DFT (r2SCAN) run on Be2Ni5V (#123) finished: largest site-resolved magnetic moment = 0.81 μB, magnetic polarization J = 0.15 T, magnitude of the spin polarization at the Fermi level = 65 %, energy of the lowest non-ferromagnetic order relative to the ferromagnetic state = 2 meV per magnetic atom
r2SCAN+U+rVV10 run on chromous fluoride (#29) finished: largest site-resolved magnetic moment = 3.11 μB, magnetic polarization J = 1.21 T, energy of the lowest non-ferromagnetic order relative to the ferromagnetic state = 3 meV per magnetic atom [observed: CrF2 (distorted rutile, P21/c): ordered moment 4 μB (for Cr)]
r2SCAN+U run on Mn2V3O8 (P63mc) finished: largest site-resolved magnetic moment = 4.08 μB, magnetic polarization J = 1.06 T, energy of the lowest non-ferromagnetic order relative to the ferromagnetic state = 5 meV per magnetic atom
DFT-PBE run on Mn2F5 (#2) finished: largest site-resolved magnetic moment = 3.83 μB, magnetic polarization J = 0.00 T, energy of the lowest non-ferromagnetic order relative to the ferromagnetic state = -20 meV per magnetic atom
r2SCAN+U run on cobalt(II) metavanadate (#15) (remark: the magnetic order is undecided) finished: largest site-resolved magnetic moment = 2.58 μB, magnetic polarization J = 0.29 T, energy of the lowest non-ferromagnetic order relative to the ferromagnetic state = 0.0 meV per magnetic atom [observed: CoV2O6 (C2/m): ordered moment 4.77 μB (for Co, including a large orbital part, at 4 K, by neutron diffraction, on a powder); CoV2O6 (P-1): saturation moment per atom 0.3222 μB (powder, in a saturating field, 2 K, magnetisation isotherm)]
DFT (r2SCAN) run on LiMn2ZnN (P4/mmm) finished: largest site-resolved magnetic moment = 3.12 μB, magnetic polarization J = 0.00 T, magnitude of the spin polarization at the Fermi level = 0.0 %, energy of the lowest non-ferromagnetic order relative to the ferromagnetic state = -126 meV per magnetic atom
r2SCAN+U run on CrPdLiF6 (#102) finished: largest site-resolved magnetic moment = 2.39 μB, magnetic polarization J = 0.11 T, energy of the lowest non-ferromagnetic order relative to the ferromagnetic state = -30 meV per magnetic atom
r2SCAN+U run on AlFeAc2O6 (#65) finished: largest site-resolved magnetic moment = 3.91 μB, magnetic polarization J = 0.00 T, energy of the lowest non-ferromagnetic order relative to the ferromagnetic state = -170 meV per magnetic atom
r2SCAN+rVV10 run on Bi2AgMn2Na (#99) finished: largest site-resolved magnetic moment = 4.17 μB, magnetic polarization J = 0.00 T, magnitude of the spin polarization at the Fermi level = 0.0 %, energy of the lowest non-ferromagnetic order relative to the ferromagnetic state = -148.7 meV per magnetic atom
DFT-PBE run on GaGd3O6 (#36) finished: largest site-resolved magnetic moment = 6.80 μB, magnetic polarization J = 0.00 T, energy of the lowest non-ferromagnetic order relative to the ferromagnetic state = -6 meV per magnetic atom
r2SCAN+U run on Pd4Mn2NaO12 (#10) (remark: the magnetic order is undecided) finished: largest site-resolved magnetic moment = 3.38 μB, magnetic polarization J = 0.31 T, energy of the lowest non-ferromagnetic order relative to the ferromagnetic state = 0.0 meV per magnetic atom
DFT-PBEsol run on VFe3O6 (#2) finished: largest site-resolved magnetic moment = 3.02 μB, magnetic polarization J = 0.49 T, magnitude of the spin polarization at the Fermi level = 12 %, energy of the lowest non-ferromagnetic order relative to the ferromagnetic state = -283 meV per magnetic atom